ordered Sc0.4In0.2Al0.4N (C2/m, #12), (010) biaxial strain, ε = +1%
functional: PET-OMat-S (machine-learned potential)
volume: 10.8 Å³/atom

GeBi2Te4, sheet
functional: LAK
remark: doubtful
electron affinity: 4.14 eV

NiCo3Si8 (Cmmm, #65), (010) biaxial strain, ε = -1.6%
functional: DFT (PBE)
longest distance from Co to its first shell of neighbours: 2.320 Å
strain normal to the (010) plane: 2.058 %

CSi7 (Amm2, #38), ε = +1% along [010], all other strain components zero
functional: PET-OMat-S (machine-learned potential)
energy relative to the unstrained cell: 1.161 meV/atom
uniaxial stress, positive in tension: 2.110 GPa

Ba2TiPbO6 (Amm2, #38)
functional: DFT (PBEsol)
lattice constant a: 8.127 Å
lattice constant b: 5.920 Å
lattice constant c: 5.985 Å
density: 7.217 g/cm³
mean distance to the nearest neighbour: 2.121 Å
shortest distance from Ti to its first shell of neighbours: 1.836 Å

Ba3Ti2SnO9 (Cmmm)
functional: WC
volume: 13.1 Å³/atom

LiIrAl2 (Fm-3m, #225)
functional: DFT (PBE)
volume: 13.9 Å³/atom
expt.: volume = 13.54 Å³/atom (diffraction)

WMoS3Se (P3m1), -0.8% biaxial strain in the (0001) plane
functional: PBEsol0
calculated smallest direct gap: 2.465 eV

ScGa2AlO6 (R3, #146)
functional: DFT-LDA
calculated band gap: 3.60 eV

K2CdF2Cl2 (P4/mmm, #123)
functional: PET-MAD-S 1.6+D3(BJ) (machine-learned potential)
energy of formation: -2.38 eV/atom

In4Al2P3Sb3 (P3m1, #156)
functional: PET-OMat-S (machine-learned potential)
elastic constant C44: 24.04 GPa
Poisson's ratio (Hill average): 0.272
Vickers hardness (empirical estimate): 4.018 GPa
longitudinal speed of sound in a polycrystal: 4.296 km/s
transverse speed of sound in a polycrystal: 2.404 km/s
elastic Debye temperature: 258.7 K

YAgTe2 (P-421m)
functional: DFT (PBEsol)
volume: 28.2 Å³/atom

MoSSe, freestanding sheet
functional: DFT (PBEsol)
ionization energy: 5.61 eV

SrY (Cmmm)
functional: PBEsol+U
remark: doubtful
density of states within about 0.4 eV of the Fermi level: 1.661 states/eV per atom

4H-Ag (P63/mmc), started as P63/mmc
functional: DFT (PBEsol)
density of states within about 0.2 eV of the Fermi level: 0.272 states/eV per atom
mean Fermi velocity: 13.61 10⁵ m/s
Drude plasma energy (mean over directions): 8.972 eV
Drude plasma energy (in the basal plane): 8.947 eV
Drude plasma energy (along c): 9.023 eV
resistivity times mean free path, ρλ (mean over directions): 8.514 10⁻¹⁶ Ω m²
expt.: Ag (Fm-3m): plasma energy = 9 eV (approximate, Drude plasma energy), plasma energy = 9.2 eV (optical constants), plasma energy = 8.9 eV (Drude fit to optical data)

FeGeSi (Fmmm), +3% biaxial strain in the (001) plane
functional: DFT (PBEsol)
net moment: 0.00 μB/atom

Al2NAs (P-4m2)
functional: LAK
density of states within about 0.2 eV of the Fermi level: 0.094 states/eV per atom

WMoSe4 (P-6m2), +1.2% biaxial strain in the (0001) plane
functional: GLLB-SC
mean electron mass: 0.55 m_e

molybdenum disulphide, freestanding sheet, +1.6% in-plane uniaxial strain perpendicular to the shortest lattice vector
functional: DFT (PBEsol)
calculated band gap: 1.74 eV

VWMo2Si8 (I-4m2, #119)
functional: DFT (PBE)
volume: 13.5 Å³/atom

ordered Sr0.5Ca0.5NbO3 (P4/mmm, #123)
functional: SevenNet-0 (machine-learned potential)
volume: 13.5 Å³/atom

tetragonal Nb5Ge3, (110) biaxial strain, ε = -4.5%
functional: LAK
density of states within about 0.4 eV of the Fermi level: 0.384 states/eV per atom

Mn6PtNiN2 (P4/mmm, #123), (001) biaxial strain, ε = +2.4%
functional: DFT-LDA
strain normal to the (001) plane: -1.069 %

In2GaP3 (P3m1), +1.5% biaxial strain in the (0001) plane, other dimensions held
functional: HSE06@PBE
calculated band gap: 1.16 eV

MgSiO3 (C2/m), -1.5% biaxial strain in the (100) plane
functional: DFT-LDA
lowest optical phonon at the zone centre (negative if imaginary): 149.6 cm⁻¹

Ba2LaTaO6 (R-3, #148)
functional: DFT (PBE)
mean electron mass: 0.82 m_e

GeSi2 (P-3m1), +3.6% biaxial strain in the (0001) plane, other dimensions held
functional: MACE-MPA-0 (machine-learned potential)
remark: without LO-TO splitting
top optical phonon: 399 cm-1

ordered Sn0.1Si0.4Ge0.5 (I-4, #82)
functional: GFN1-xTB (tight binding)
remark: without LO-TO splitting
top optical phonon: 341 cm-1

PtSO (R3m, #160)
functional: rev-vdW-DF2
calculated smallest direct gap: 1.260 eV

1T-TaSe2 (P-3m1), -1.5% biaxial strain in the (0001) plane
functional: DFT-LDA
remark: without LO-TO splitting
top optical phonon: 277 cm-1

Zn2SSe (Ima2)
functional: PET-MAD-S 1.6 (machine-learned potential)
energy relative to the P-4m2 order: 1.320 meV/atom

Li2NiW2O8 (P-1, #2), ε_biax = -1.5% in the (010) plane, all other strains zero
functional: DFT (PBE)
net moment: 0.15 μB/atom